| Formula | Space group | Case | Method | Remark | Result |
|---|---|---|---|---|---|
| Mg$_8$Sn | I4/mmm, no. 139 | (301) face | r2SCAN | - | E$_{vac}$ − E$_F$ 3.81 eV |
| Cs3Sr2H7 | I4/mmm | - | an estimate of Ce³⁺'s light (PBEsol ΔSCF and a learned potential's force constants, scaled to measurement) | - | estimated Ce³⁺ 5d→4f emission energy 2.23 eV |
| beta-CSi | - | substitutional tungsten on the silicon site (WSi) | the study of a defect in HSE06 (with r²SCAN's lattice and size correction) | - | HSE06 donor charge transition level below the conduction band minimum 0.46 eV; HSE06 ionization energy of the deepest defect level, measured from the nearer band edge 1.11 eV |
| (001) CuIn2AsTe2 surface | #119 | - | the study of adsorption in HSE06 (starting from r²SCAN's structures) | at this coverage | HSE06 adsorption energy of H 1.46 eV |
| Ag2BeGeSe4 | I-4 | - | G0W0 with spin-orbit coupling | - | calculated E$_{gap}$ 1.79 eV |
| HgSe$_2$Te | C2/m, no. 12 | - | DD-r²SCANH with spin-orbit coupling | - | calculated E$_{gap}$ 0.84 eV |
| BaCu$_2$S$_2$ | Pnma, no. 62 | - | r²SCAN+rVV10 | - | modulus of rigidity 38 GPa; elastic modulus (E) 98 GPa |
| Al$_2$GeMn$_3$ | Cmmm, no. 65 | - | r2SCAN | - | rms group velocity of electrons at the Fermi energy 4.21 10⁵ m/s; intraband plasma frequency for a-axis polarisation 3.73 eV; ħω_p,b 3.14 eV; ω$_p$,c 4.15 eV |